r2SCAN meta-GGA run on Mg2PdO4 in Cmmm finished: E_form = -1.97 eV/atom
r²SCAN+U run on titanium(III) oxide (Ti2O3) in Cc finished: average volume per atom = 10.8 Å^3/atom [expt.: Ti2O3 (R-3c): volume 10.44 Å³/atom (diffraction)]
HSEsol run on Tc2GaAlGeSi in P4mm finished: εs = 41.4
r2SCAN meta-GGA run on Tm3S4 in Cmmm finished: average volume per atom = 22.7 Å^3/atom
r2SCAN meta-GGA run on LiTi3S4 in P-3m1, (10-12) surface plane finished: E_vac − EF = 4.06 eV
HSE06 hybrid DFT run on HfOSe in P2_13 finished: calculated band-gap energy = 3.38 eV
r2SCAN meta-GGA run on CaY3C6 in R3c finished: average volume per atom = 14.3 Å^3/atom
r²SCAN+U run on La2NiTiO6 in P2_1/c finished: calculated band-gap energy = 1.59 eV
r2SCAN meta-GGA run on Sc6HfTa2C6N3 in C2/m finished: E_form = -1.25 eV/atom
the tool for HSE06 with many-body dispersion run on ZrMo8O26 in P-1, scheme: MBD-FI, parts: layers finished: HSE06 interlayer binding energy without van der Waals correction = 10.7 meV/Å^2
r²SCAN+U run on stishovite (SiO2) in P42/mnm finished: density = 4.27 g/cc [expt.: density 4.3 g/cm³ (stishovite)]
r²SCAN+U run on Ta2V4O9 in P3c1 finished: shear modulus G = 81 GPa, Young's modulus of elasticity = 210 GPa
HSE06 hybrid DFT run on AlTa3O3N4 in Amm2 finished: calculated smallest direct band-gap energy Eg,dir = 2.54 eV, bandgap calculated with spin–orbit coupling (SOC) = 2.54 eV
AMSET, without screening, in r²SCAN+U with spin-orbit coupling run on Cd2NiO4 in P4_122, temperature: 600, carriers: holes, doping: 19 finished: AMSET-calculated hole mobility μh at 600 K = 1 cm² V⁻¹ s⁻¹, AMSET-predicted Seebeck coefficient α at nh = 10¹⁹ cm⁻³ and T = 600 K = 624 μV K⁻¹, maximum p-type power factor at 600 K from AMSET = 6.7 μW/(cm K²)
r²SCAN+rVV10 run on SbNOF6 in P-1, non-spin-polarized finished: calculated smallest direct band-gap energy Eg,dir = 3.37 eV
HSE06 hybrid DFT run on InSiAsO6 in P312 finished: magnetic moment per atom = 0.00 μ_B/atom
r2SCAN meta-GGA run on NaBa4Y2B8O18IBr2 in P4_2nm finished: average volume per atom = 15.4 Å^3/atom
r²SCAN, harmonic run on SrCa2Co3N3 in Cmmm finished: lowest wavenumber of the cell-doubling phonons calculated with r2SCAN (negative if imaginary) = -182 cm⁻¹, frequency of the most unstable phonon mode from r2SCAN (negative, or 0 if all modes are stable) = -182 cm⁻¹
r2SCAN meta-GGA run on CuAu-type copper gallium diselenide, temperature: 300 finished: r2SCAN BTE lattice thermal conductivity along c at 300 K = 7.81 W/(m K)
HSE06 hybrid DFT run on Al6Si6B7N7Se6 in P3 finished: calculated smallest direct band-gap energy Eg,dir = 2.05 eV
r2SCAN meta-GGA run on BaSeO3 in R3c finished: average volume per atom = 16.4 Å^3/atom
r²SCAN+rVV10 run on ScGeTe in P4/nmm finished: E_form = -0.89 eV/atom
r2SCAN meta-GGA run on Te2Se in P2_1/c finished: magnetic moment per atom = 0.00 μ_B/atom
HSE06 hybrid DFT run on Os3Al2Ge2Si in P-4n2 finished: average volume per atom = 14.4 Å^3/atom